First-principles data

Crystal; Space group; System; Functional; Remark; Result; lab value
LiCsS; P-6m2; -; MGGAC; doubtful; hole eff. mass (directional harmonic avg.) 1.538 mₑ; -
MoTa4Ti; C2/m; -1.5% strain applied along the [100] axis; r²SCAN+D3(BJ)-ATM+SOC; -; volume per atom 17.2 A^3/atom; -
Hf2Ti3NbN6; P-3m1; -; HSE06; -; electronic DOS in a window of about ±0.4 eV centered on the Fermi energy 0.339 states/eV per atom; -
Cd4ZnBeS6; Cm; -; SG4; -; electron band mass 0.17 mₑ; -
SrO4; C2/c; -; MACE-MPA-0 (machine-learned potential); doubtful: it relaxed to a cell whose proportions differ from the given one's by over 8%; ΔEf -1.30 eV atom⁻¹; -
antiperovskite SnSr3O; Pm-3m; biaxial ε∥ = +1.2%, (001) plane; N12; -; volume per atom 27.0 A^3/atom; -
ordered RbCd0.5Zn0.5Sb; P-6m2; -; BEEF-vdW; -; ΔEf -0.40 eV atom⁻¹; -
Cu3AuMg2; R-3m; -; r²SCAN; -; ΔEf -0.23 eV atom⁻¹; -
NaKSe; R-3m; -; LDA; -; electron band mass 0.24 mₑ; -
TaNbCo4B4; Cmmm; -; HSE06; -; "polycrystalline longitudinal elastic wave velocity vl 7.819 km s⁻¹; shear sound speed (polycrystalline) 4.639 km s⁻¹; Debye temperature derived from elastic moduli 724.7 K"; -
GaFe5; Cmmm; biaxial ε∥ = -0.8%, (001) plane; MS-PBEl; -; net spin moment 2.05 μB/atom; -
YAgAuIn; I-4m2; -; HISS; -; "electronic DOS in a window of about ±0.4 eV centered on the Fermi energy 0.286 states/eV per atom; Γ-point frequency of the computational cell's topmost phonon branch 175.6 cm^-1; enthalpy of mixing ΔH_mix from the Fm-3m end members YAg2In and YAu2In -17.98 meV atom⁻¹"; -
SnAgZr4C2; P-6m2; -; MACE-MPA-0 (machine-learned potential); -; "G_VRH 58.24 GPa; Young's modulus (Voigt–Reuss–Hill average) 152.4 GPa; elastic stiffness constant C11 231.4 GPa; elastic stiffness constant C12 98.65 GPa; elastic stiffness constant C13 80.92 GPa; elastic stiffness constant C33 215.5 GPa"; -
Ba5SSe4; Immm; -; r²SCAN+D3(BJ)+SOC; -; calculated bandgap 2.28 eV; -
ordered TaW0.5Mo0.5; P4mm; -; LDA; -; "electronic DOS in a window of about ±0.2 eV centered on the Fermi energy 0.580 states/eV per atom; mean carrier speed at the Fermi energy 7.430 10⁵ m/s"; -
PbCs2Se2O8; R-3m; -; LDA; without LO-TO splitting; highest-frequency Γ mode without LO–TO splitting 882 cm^-1; -
SnSi3O8; C2/m; -; PET-OMAD-S (machine-learned potential); -; volume per atom 8.8 A^3/atom; -
ordered CsZnAs0.5P0.5; C2/m; -; HSE06; -; "average distance d_avg from P to the 3 nearest atoms 2.387 Å; average distance d_avg from As to the 3 nearest atoms 2.470 Å"; -
NaCsS; P63/mmc; -; PET-OMAD-S (machine-learned potential); -; "G_VRH 12.16 GPa; Young's modulus (Voigt–Reuss–Hill average) 30.47 GPa; elastic stiffness constant C11 44.69 GPa; elastic stiffness constant C12 17.86 GPa; elastic stiffness constant C13 12.20 GPa; elastic stiffness constant C33 23.34 GPa"; -
C54 Al2Ru; -; pressurized to 4 GPa; PBEsol; -; "cell length a 4.668 Å; length of lattice vector b 7.911 Å; lattice parameter c 8.720 Å; crystal density 6.396 g/cm3; nearest-neighbor distance averaged over all atoms 2.551 Å; shortest Ru–neighbor distance in the first coordination shell 2.551 Å"; "Al2Ru (Fddd): a = 4.716, b = 8.011, c = 8.788 Å (powder, X-ray Rietveld refinement, on the paper's own axes); Al2Ru (Fddd) at ambient pressure: density = 6.206 g/cm³ (X-ray)"
ordered Ta0.5Nb0.5Pt; C2/m; -; BEEF-vdW; -; volume per atom 16.6 A^3/atom; -
Ga5PAsSb3; R3m; -; BEEF-vdW; -; minimum optical phonon frequency ω_min at the Γ point (imaginary modes negative) 27.47 cm^-1; -
ordered Mg0.25Cd0.75Se0.25Te0.75; P3m1; +1.5% strain applied along the [11-20] axis; r²SCAN; -; "strain energy Es 0.884 meV atom⁻¹; uniaxial stress (tension positive) 0.564 GPa"; -
V3TiCN3; Pm-3m; -; HSE06; -; ΔEf -1.10 eV atom⁻¹; -